{"formula": "Ba2SrB2O6", "sg": "C2/m, #12", "xc": "PBEsol", "volume [Å³ per atom]": 14.4}
{"formula": "Hf2PSeS", "sg": "P1", "xc": "r²SCAN+D3(BJ)", "volume [Å³ per atom]": 21.0}
{"formula": "Na3LiCu2As2", "sg": "Pm", "xc": "PET-MAD-S 1.6 (machine-learned potential)", "volume [Å³ per atom]": 19.6}
{"formula": "PdAuAg", "sg": "C2, #5", "xc": "r2SCAN", "volume [Å³ per atom]": 16.5}
{"formula": "NiInSn", "sg": "F-43m, #216", "xc": "PBEsol", "volume [Å³ per atom]": 19.2}
{"formula": "Al2S3", "sg": "R-3c, #167", "xc": "PET-MAD-S 1.6 (machine-learned potential)", "volume [Å³ per atom]": 17.3}
{"formula": "Sc2In2Al3N7", "sg": "Cm, #8", "xc": "r2SCAN", "volume [Å³ per atom]": 10.6}
{"formula": "Y8CoAg2", "sg": "C2/m, #12", "xc": "WC", "volume [Å³ per atom]": 25.6}
{"formula": "Zr2TaSiC4", "sg": "P3m1", "xc": "r²SCAN+rVV10", "volume [Å³ per atom]": 14.2}
{"formula": "Ca3Hg2AsP3", "sg": "Cm, #8", "xc": "r2SCAN", "volume [Å³ per atom]": 22.7}
{"formula": "BaAg2", "sg": "P6/mmm, #191", "xc": "PBEsol", "volume [Å³ per atom]": 28.3, "observed": "BaAg2 (Imma): volume = 28.16 Å³/atom (diffraction)"}
{"formula": "Co4Pd", "sg": "P-3m1", "xc": "PBEsol", "volume [Å³ per atom]": 11.4}